Simulation summary

When SrSiO3 (space group Pbcm, #57) is calculated with r2SCAN+rVV10, the compression modulus is 88 GPa. In the lab, SrSiO3 (Pm-3m) shows a bulk modulus of 211 GPa (diamond-anvil cell P-V data).
We ran hybrid DFT (HSE06) on Li2FeSiO4 (space group P21, #4) and found that its computed VBM–CBM gap is 3.64 eV.
We ran r2SCAN+rVV10 on HfSe2S (space group Pnma, #62) and found that its mass density is 6.86 g/cc, its decomposition energy ΔEd (compound minus competing phases) is -6 meV atom⁻¹ and its cohesive energy per atom is 5.06 eV per atom.
When KB5O6(OH)4 (space group Aea2) is calculated with hybrid DFT (HSE06), the computed Eg^dir is 6.80 eV.
We ran r2SCAN+U on FeS2O6F2 (space group P1, #1) and found that its total magnetic moment per atom is 0.00 Bohr magnetons per atom.
When NiAs-type FeSb is calculated with DFT (r2SCAN), the mass density is 7.99 g/cc, the decomposition energy ΔEd (compound minus competing phases) is 90 meV atom⁻¹, the cohesive energy per atom is 3.52 eV per atom and the electronic DOS g(EF) is 0.51 per eV per atom. As measured, FeSb (P63/mmc) has a density of 8.05 g/cm³ (hexagonal, X-ray diffraction).
We ran vdW-DF-cx on rhombohedral PbZrO3 (space group R3m, #160) and found that its cell volume per atom is 14.6 Å3/atom. Experiment gives PbZrO3 (Pbam) a volume of 14.25 Å³/atom (300 K, diffraction).
We ran DFT (PBE) on Sc3Hf3NiGa2 (space group P-62m, #189) and found that its mass density is 8.03 g/cc, its cohesive energy per atom is 5.01 eV per atom and its electronic DOS g(EF) is 1.32 per eV per atom.
When MgNiBi2 (space group Cmcm, #63) is calculated with DFT (r2SCAN), the cell volume per atom is 23.4 Å3/atom.
When SO3 (space group Ama2, #40) is calculated with r2SCAN+rVV10, the heat of formation is -1.13 eV per atom. In experiments on SO3 (α), the formation enthalpy is -462.4 kJ/mol, or -1.198 eV/atom (298 K).
We ran DFT (r2SCAN) on Sr2Mn2As2O (space group P-4m2, #115) and found that its total magnetic moment per atom is 0.00 Bohr magnetons per atom.
We ran DFT (PBE) on La3Cr2N6 (space group I4/mmm) (no spin) and found that its compression modulus is 159 GPa.
When Bi2MnGaO6 (space group Cm, #8) is calculated with hybrid DFT (HSE06), the Eg^HSE06 is 1.62 eV.
We ran DFT (r2SCAN) on CsF2 (space group I4/mmm, #139) and found that its maximum atomic magnetic moment μ_max is 0.48 μ_B, its magnetic polarization J is 0.00 T and its energy change from FM to the most stable non-FM ordering is -1 meV per magnetic atom.
We ran r2SCAN+U on ZnMn4O5 (space group R3m, #160) and found that its cell volume per atom is 12.9 Å3/atom.
When Sr2MnFeO5 (space group P4/mmm, #123) is calculated with DFT (r2SCAN) (remark: the magnetic order is undecided), the maximum atomic magnetic moment μ_max is 3.59 μ_B, the magnetic polarization J is 0.00 T, the absolute value of the spin polarization at EF is 0.0 % and the energy change from FM to the most stable non-FM ordering is -2.9 meV per magnetic atom.